| compound | symmetry | case | theory | remark | result | experiment |
|---|---|---|---|---|---|---|
| Tl2PdCl3Br | Amm2, #38 | - | MACE-MPA-0 (machine-learned potential) | without LO-TO splitting | highest Γ-point phonon frequency 299 cm⁻¹ | - |
| LaSiAl | P6_3/mmc, #194 | - | HSE06 | doubtful | density of states N(E) averaged over approximately EF ± 0.2 eV 0.186 states/eV per atom | - |
| γ-Mg2GeO4 | - | uniaxially strained by +1.5% along [001] | HISS | - | calculated minimum vertical band gap 6.548 eV; strain energy 1.644 meV per atom; applied uniaxial stress (σ > 0 for tension) 3.553 GPa | Mg2GeO4 (spinel, Fd-3m): optical gap 5.1 eV (film, spectroscopic ellipsometry) |
| ordered RbBa0.5Sr0.5I3 | R3, #146 | - | PBEsol | - | elastic stiffness constant C33 13.14 GPa; elastic stiffness constant C44 4.77 GPa; maximum zone-centre phonon frequency ω_max of the modelled cell 120.1 cm⁻¹; Poisson's ratio νH in the Hill approximation 0.377; polycrystalline longitudinal elastic wave velocity vl 2.172 km s⁻¹; shear sound speed (polycrystalline) 0.967 km s⁻¹ | - |
| CdZn2STe2 | I-4m2, #119 | uniaxially strained by +3% along [001] | HSE06 | - | calculated minimum vertical band gap 1.570 eV; strain energy 3.047 meV per atom; applied uniaxial stress (σ > 0 for tension) 1.222 GPa | - |
| Ta | Im-3m | -1% biaxial strain in the (111) plane | EAM (force field) | - | volume 18 Å^3/atom | unstrained Ta (Im-3m): volume 18.01 Å³/atom (diffraction) |
| Mn2AlGe | I4mm, #107 | - | r2SCAN+rVV10 | doubtful: the cells may be in different spin or electronic states, so their differences needn't come from the stated change | volume 13 Å^3/atom | - |
| geikielite (MgTiO3) | - | - | r2SCAN | - | calculated band gap 4.0 eV | band gap 3.7 eV (298 K) |
| CrAs2 | C2/m, #12 | - | PET-OMat-S (machine-learned potential) | without LO-TO splitting | highest Γ-point phonon frequency 332 cm⁻¹ | - |
| WIr | I4_1/amd, #141 | - | PBEsol | - | phonon-limited basal-plane resistivity at room temperature 20.87 uOhm cm; phonon-limited resistivity along the c axis at room temperature 14.89 uOhm cm; e-ph coupling constant 0.626; mean free path le of conduction electrons at room temperature 4.185 nm | - |
| Ta2W2Nb | I4mm, #107 | - | HSE06 | - | lowest optical phonon frequency at Γ (imaginary shown as negative) 63.73 cm⁻¹ | - |
| InAl2P2Sb | P3m1, #156 | - | PET-OMAD-S (machine-learned potential) | - | arithmetic mean of the Voigt and Reuss shear moduli 27.00 GPa; isotropic Young's modulus in the Voigt–Reuss–Hill (VRH) scheme 71.05 GPa; elastic stiffness constant C11 98.14 GPa; elastic stiffness constant C12 48.02 GPa; elastic stiffness constant C13 39.13 GPa; elastic stiffness constant C33 131.7 GPa | - |
| MgTa3C | Pm-3m, #221 | - | LDA | - | volume 16 Å^3/atom | - |
| Ga4SnSb2Se | I-42m | - | SevenNet-l3i5+D3(BJ) (machine-learned potential) | - | volume 28 Å^3/atom | - |
| Pb3CdTe4 | C2/m | - | r2SCAN | - | calculated band gap 0.6 eV | - |
| V2Rh | Fd-3m, #227 | - | HSE06 | - | compression modulus 235 GPa | - |